We ran DFT-r2SCAN on Pu2O3 (P-3m1) and found that its cell volume per atom is 14.9 A^3/atom. Measurements on Pu2O3 (P-3m1) find a volume of 15.21 Å³/atom (diffraction).